DFT results

Formula, Symmetry, System, experiment, Method, Remark, Result
MgSc2O4, Cmce, -, -, DFT-PBEsol, -, formation energy from the elements -3.2 eV per atom
hcp Ni, P63/mmc, +4.5% shear strain between [1-100] and [11-20], "unstrained Ni (fcc, Fm-3m): ordered moment 0.6 μB (for Ni, 0 K, neutron diffraction)", DFT-HSE06, doubtful: the cell isn't fully relaxed, DOS near EF (about ±0.2 eV) 0.366 states/eV per atom; spin polarization P close to the Fermi level -41.38 %; maximum local spin moment 0.960 μB; strain energy Es 48.51 meV/atom; σ_shear 11.58 GPa
ordered Sr0.5Ca0.5Co2Ge2, Cmmm, -, -, OFR2, -, calculated VBM–CBM gap 0.0 eV
Hf2ZnN, R-3m, +1.2% (0001) biaxial strain, -, DFT-HSE06, -, minimum optical phonon frequency ω_min at the Γ point (imaginary modes negative) 116.0 cm-1
L12 TiPd3, -, -, -, DFT-r2SCAN, -, average Fermi velocity 2.264 10⁵ m/s
SnSi5, C2/m, -, -, DFT-PBEsol, doubtful: the gap is so narrow that the bands may be inverted, electron effective mass m* 0.27 m0
CaB2C2, Pnnm, -, -, OFR2, -, formation energy from the elements -0.3 eV per atom
Ba3SrNb2O9, P-3m1, -2.4% (0001) biaxial strain, unstrained Ba3SrNb2O9 (P63/mmc): volume 16.33 Å³/atom (diffraction), DFT (LDA), -, cell volume per atom 15 Å³/atom
ordered Ta0.25Nb0.75Mo, Pmmm, under uniaxial strain of -0.8% in the [010] direction, -, DFT-HSE06, -, cell volume per atom 16 Å³/atom
InAlS3, R3c, -3% uniaxial strain along [0001], -, DFT-r2SCAN, -, calculated VBM–CBM gap 2.3 eV
Rb2CaMgBi2, P-4m2, -, -, r2SCAN+D3(BJ), -, directionally averaged hole effective mass (harmonic mean) 0.741 m0
Mg2PH, R-3m, -, -, DFT-HSE06, -, DOS near EF (about ±0.2 eV) 0.017 states/eV per atom; stiffness matrix element C11 105.8 GPa; stiffness matrix element C12 62.04 GPa; stiffness matrix element C13 61.88 GPa; stiffness matrix element C33 61.70 GPa; stiffness matrix element C44 80.92 GPa
Al5P3Sb2, R3m, -, -, DFT-PBEsol, -, Debye temperature from elastic constants 386.4 K
LiBaScP2, I-4m2, -, -, DFT-HSE06, -, electron effective mass m* 0.41 m0
SeAt, P-1, -, -, r2SCAN+D3(BJ), -, minimum optical phonon frequency ω_min at the Γ point (imaginary modes negative) 42.91 cm-1
CoNiAl4, P4/mmm, -, -, MS-PBEl, -, DOS near EF (about ±0.4 eV) 0.542 states/eV per atom